Pb2ZrTiO6 [P4mm] by PBE => volume 14.3 Å³/atom
cubic RuSe2 by PBEsol => volume 17.3 Å³/atom; vs lab value: volume 17.41 Å³/atom (diffraction)
rhombohedral AlGa2InSe6 [R3] by PBEsol => volume 22.1 Å³/atom
trigonal Ga3NP2 [P3m1] by PET-MAD-S 1.6 (machine-learned potential) => volume 17.2 Å³/atom
monoclinic Cs4PbSe6Sn [Cm], +3% (001) biaxial strain by PET-OMat-S (machine-learned potential) => volume 45.4 Å³/atom
cubic LiRuZn2 [Fm-3m] by PBE => volume 13.6 Å³/atom
orthorhombic HfSi4W [F222] by PBEsol => volume 14.6 Å³/atom
GeBi2Sb2Te7 [P3m1] by rVV10 => volume 33.9 Å³/atom
rock-salt NTi, -4.5% (001) biaxial strain by revPBE => volume 9.1 Å³/atom; vs lab value: unstrained NTi (Fm-3m): volume 9.49 Å³/atom (diffraction)
orthorhombic CaCl2 [Pnnm] by PBEsol => volume 27.5 Å³/atom; vs lab value: volume 28.09 Å³/atom (diffraction)
CaMg2Bi2 [P-3m1] by PBEsol => volume 29.5 Å³/atom; vs lab value: volume 29.57 Å³/atom (173 K, diffraction)
cubic O4SZn [F-43m], external pressure of 3 GPa by PBEsol => volume 19.0 Å³/atom; vs lab value: O4SZn (Pnma) at ambient pressure: volume 11.48 Å³/atom (diffraction)
rock-salt LiCl [Fm-3m], +0.8% uniaxial strain along [001] by PBEsol => volume 16.3 Å³/atom; vs lab value: unstrained LiCl (Fm-3m): volume 17.00 Å³/atom (diffraction)
NiCd3 [Pm-3m] by PET-OMat-S (machine-learned potential) => volume 18.2 Å³/atom
cubic LaO6RbSrTe [F-43m], external pressure of 1.5 GPa by PET-OMat-S (machine-learned potential) => volume 15.8 Å³/atom
fcc Al, external pressure of 3 GPa by rSCAN => volume 15.5 Å³/atom; vs lab value: Al (Fm-3m) at ambient pressure: volume 16.41 Å³/atom (diffraction)
orthorhombic CdCr4O8Sr [Immm] by PBE+U => volume 13.6 Å³/atom
hexagonal Cr3O2Se [P-6m2], external pressure of 5 GPa by PET-OMat-S (machine-learned potential) => volume 15.4 Å³/atom
monoclinic GeInSb3SnTe8 [Pm] by r²SCAN => volume 31.8 Å³/atom
rhombohedral CdTe2Zn [R3m], +2% (0001) biaxial strain by bond-order (force field) => volume 31.5 Å³/atom
rhombohedral AlMgO4Sc [R3m], +0.5% (0001) biaxial strain by MACE-MPA-0 (machine-learned potential) => volume 11.1 Å³/atom
monoclinic HgSe6Zn5 [Pm], +2% (001) biaxial strain by SevenNet-l3i5 (machine-learned potential) => volume 25.4 Å³/atom
Al2C3Ti5 MAX phase, under uniaxial strain of -1% in the [1-100] direction by PBEsol => volume 12.8 Å³/atom
6H-CGe, P63mc (form 1) before relaxation by optB88-vdW => volume 12.5 Å³/atom